As measured, AgIO3 (Pca21) has a volume of 15.94 Å³/atom (diffraction). With r2SCAN, we obtain for AgIO3 (space group P213) a mean atomic volume of 16.3 Å³ per atom.
Calculations on Mo2OF4 (space group Cmmm) with r2SCAN+U yield a magnetic moment per atom of 0.00 μB/atom.
In the lab, HgF2 (Fm-3m) shows a volume of 14.17 Å³/atom (diffraction). Calculations on HgF2 (space group Pnma) with r2SCAN yield a mean atomic volume of 13.0 Å³ per atom.
Calculations on CrZnK2F6 (space group P4/mmm) with r2SCAN+U yield a magnetic moment per atom of 0.00 μB/atom.
With r2SCAN+U+rVV10, we obtain for TlVHBr2 (space group Cmcm) a magnetic moment per atom of 0.00 μB/atom.
Calculations on thortveitite-type Lu2Si2O7 with r2SCAN yield a r2SCAN high-frequency relative permittivity of 3.09.
With HSE06+D3, we obtain for BiAgOSe (space group P4/nmm) an enthalpy of formation of -0.69 eV per atom.
With r2SCAN+rVV10, we obtain for InScNa2Br6 (space group C2/m) a mass per unit volume of 3.49 g cm⁻³, an energy above the convex hull of competing phases of 64 meV atom⁻¹ and a cohesive energy Ec of 3.39 eV per atom.